Computed values

formula & space group & case & method & calculated electronic band gap [eV] & experiment \\
\hline
low quartz (SiO₂) & - & (0001)-oriented surface, film thickness 5.5 Å & PW91 & 3.54 & bulk SiO2 (quartz, P3121): band gap = 9.3 eV (single crystal, 298 K, indirect) \\
Al (111) & - & film thickness 11.5 Å & DFT-LDA & 0.00 & bulk Al (Fm-3m): band gap = 0 eV (a metal, no gap) \\
WMoS2Se2 & Cm & sheet, 2 layers & PBE0@PBE & 2.28 & WMoS2Se2 (alloy, P63/mmc): optical gap = 1.74 eV (nanostructure, UV-Vis absorbance) \\
monoclinic ordered GeS₀.₅Se₀.₅ & P2₁/m & - & optB86b-vdW & 0.84 & GeS0.5Se0.5 (alloy, Pnma): band gap = 1.38 eV (polarised absorption and photoreflectance) \\
tetragonal TiGeO₄ (001) & I4₁/a & film thickness 10.2 Å & HSE06 hybrid DFT & 4.14 & - \\
tetragonal Na₃Cl₂Br (110) & I4/mmm & film thickness 8.6 Å & r2SCAN meta-GGA & 5.56 & - \\
trigonal ordered Ga₀.₅Al₀.₅N & P3m1 & - & DFT (PBE) & 2.70 & - \\
hexagonal TiAs (titanium arsenide) & P6₃/mmc & - & r2SCAN meta-GGA & 0.00 & - \\
rhombohedral ordered In₀.₄Ga₀.₄Al₀.₂P (112̄0) & R3m & film thickness 4.0 Å & DFT (PBEsol) & 1.85 & - \\
WS2 & P63/mmc & sheet, 2 layers & PBE+D3(BJ) & 1.35 & WS2 (monolayer, P63/mmc): optical gap = 2.03 eV (monolayer, 8 K, photoluminescence microscopy) \\
MgSnAs2 & - & (11-20) film, about 9 Å thick (on the ordered crystal's own axes), with Sb for the outermost As & HSE06 hybrid DFT & 0.93 & - \\
monoclinic ordered Si₁.₅Ge₁.₅N₄ & C2 & - & PBE0@PBE & 5.22 & - \\
Nb4N3 & Fmmm & - & DFT-LDA & 0.00 & Nb4N3 (tetragonal, I4/mmm): band gap = 0 eV (a metal, no gap) \\
rhombohedral Bi₂Te₂Se & R3m & ultrathin sheet, layer number N = 1 & HSE06@PBE & 1.59 & Bi2Te2Se (R-3m): band gap = 0.3 eV (n-type) \\
monoclinic TaMoSe₄ (tantalum molybdenum selenide) & Cm & - & PBE+D3(BJ) & 0.00 & - \\
orthorhombic InGaAlP₃ (indium gallium aluminum phosphide) & Imm2 & - & DFT (PBEsol) & 1.30 & - \\
trigonal Na₃ClI₂ (112̄0) & P3̄m1 & film thickness 8.8 Å & rVV10 & 3.13 & - \\
rhombohedral Sb (112̄0) & R3̄m & film thickness 17.5 Å & DFT (PBE) & 0.00 & bulk Sb (amorphous): band gap = 0.1 eV \\
orthorhombic ordered In₀.₄Ga₀.₂Al₀.₄Sb (100) & Imm2 & film thickness 6.8 Å & DFT (PBEsol) & 0.27 & - \\
antifluorite Na₂O & - & - & DFT (PBEsol) & 1.96 & - \\
orthorhombic AgInS₂ (010) & - & film thickness 16.3 Å & HSE06@PBE & 1.93 & bulk AgInS2 (Pna21): band gap = 1.98 eV (300 K, polarized electroreflectance) \\
orthorhombic ordered Ga₀.₂Al₀.₈Sb (100) & Imm2 & film thickness 4.4 Å & vdW-DF2 & 1.50 & Ga0.2Al0.8Sb (alloy, F-43m): band gap = 1.49 eV (300 K, cast ingot, p-type 8.6e17 to 2.8e18 cm-3, optical) \\
graphite (C) & P6₃/mmc & ultrathin sheet, layer number N = 1 & vdW-DF-cx & 0.00 & C (P63/mmc): band gap = 0.0 eV (film, 1 layer, electrical transport in field-effect transistors) \\
YScGaAl3N6 & C2 & - & HSEsol & 2.88 & - \\